Computed values

PBEsol predicts that rhombohedral BiFeO3 (-1.5% biaxial strain parallel to (0001)) has an average volume per atom of 11.9 Å³ per atom. When unstrained BiFeO3 (R3c) is measured, the volume is 12.46 Å³/atom (298 K, diffraction).

MACE-MPA-0+D3(BJ) (machine-learned potential) predicts that trigonal InGaSb2 in P3m1, #156 has an average volume per atom of 31.7 Å³ per atom.

SevenNet-l3i5 (machine-learned potential) gives monoclinic In2GeSiO7 in Cm, #8 (-1% biaxial strain parallel to (010)) an average volume per atom of 12.8 Å³ per atom.

rigid-ion Morse (force field) predicts that rock-salt ZnO has an average volume per atom of 9.1 Å³ per atom. As measured, ZnO (P63mc) has a volume of 11.80 Å³/atom (diffraction).